BaRh2Zn (R-3m) by PBEsol → volume 23 Å³ per atom
In4AlAs3Sb2 (Cm) by PET-MAD-S 1.6 (machine-learned potential) → volume 30 Å³ per atom
LaZnAl (Pnma) by PBEsol → volume 22 Å³ per atom
InSbO₃ (R3m, rhombohedral) by PBEsol → volume 16 Å³ per atom
InZnLaMg (F4̄3m, cubic) by HSE06 → volume 25 Å³ per atom
Cu₈Ru (I4/mmm, tetragonal) by HSE06 → volume 12 Å³ per atom
AgAu₂SrGe (Imm2, orthorhombic) by r²SCAN → volume 22 Å³ per atom
Cd3SnS2TeSe (Pmm2) by PBEsol → volume 23 Å³ per atom
ReSrSi (P4/nmm, tetragonal) by r2SCAN+rVV10 → volume 24 Å³ per atom
Zn2CuAg (Imma) by r2SCAN+SOC → volume 14 Å³ per atom
BaSr3Ir2O9 (P-3m1) by r²SCAN → volume 16 Å³ per atom
RbSe (P6̄2m, hexagonal) by HSE06 → volume 40 Å³ per atom
SnZrCa₂N₄ (P2/m, monoclinic) by PBEsol → volume 13 Å³ per atom
HgSb₂ (I4₁/amd, tetragonal) by r²SCAN → volume 27 Å³ per atom
Al₃Ni₂Pt₃ (P4mm, tetragonal) by PET-OMat-S (machine-learned potential) → volume 14 Å³ per atom
Bi2IBr5 (P1) by r2SCAN+D3(BJ) → volume 37 Å³ per atom
BiSbP₂S₂ (P1, triclinic) by r2SCAN+D3(BJ) → volume 27 Å³ per atom
Al₇Ni₄CoPt₂ (Pm, monoclinic) by PBEsol → volume 12 Å³ per atom
Mn2V2Cr3Ru (Pmmm) by r²SCAN (remark: doubtful) → volume 13 Å³ per atom
Sn₃SrBaO₈ (Cm, monoclinic) by rigid-ion Morse (force field) → volume 16 Å³ per atom
Y₄Si₃GeO₁₄ (P2₁, monoclinic) by SevenNet-0+D3(BJ) (machine-learned potential) → volume 13 Å³ per atom
AlGa₂As₃ (P31m, trigonal) by PBEsol → volume 23 Å³ per atom
Mg6GeO8 (Fm-3m) by r²SCAN → volume 10 Å³ per atom
Ni₂Ru₄Lu₃Y₃ (I4/mmm, tetragonal) by PET-OMat-S (machine-learned potential) → volume 19 Å³ per atom
PbSeO4 (P21/c) by r2SCAN+rVV10 → volume 15 Å³ per atom [measured: volume = 14.95 Å³/atom (diffraction)]
VYGe (P4/nmm, tetragonal) by MACE-MPA-0 (machine-learned potential) → volume 20 Å³ per atom
USi2 (I41/amd) by r²SCAN → volume 18 Å³ per atom [measured: volume = 18.14 Å³/atom (diffraction)]
GaAu₂Zr (Fm3̄m, cubic) by r²SCAN → volume 18 Å³ per atom
Cd3ZnSSe3 (Amm2) by BEEF-vdW → volume 28 Å³ per atom
Sn₃CuBa (I4mm, tetragonal) by MACE-MPA-0 (machine-learned potential) → volume 28 Å³ per atom
AlSc₂InO₆ (Cm, monoclinic) by PBEsol → volume 12 Å³ per atom
Sr₄PSbI₂ (P2/m, monoclinic) by r²SCAN → volume 38 Å³ per atom